rock-salt scandium monosulfide, +1% biaxial strain in the (111) plane by PBEsol => phonon-limited basal-plane resistivity at 300 K 30.62 μΩ cm, phonon resistivity ρ_ph parallel to c at T = 300 K 29.93 μΩ cm, EPC constant λ 0.826, electronic mean free path ℓ at 300 K 2.931 nm; vs observed: unstrained ScS (Fm-3m): resistivity = 20 μΩ cm (300 K); unstrained ScS (rocksalt, Fm-3m): electron–phonon coupling constant = 0.61 (ceramic, by McMillan's formula, specific heat with McMillan formula)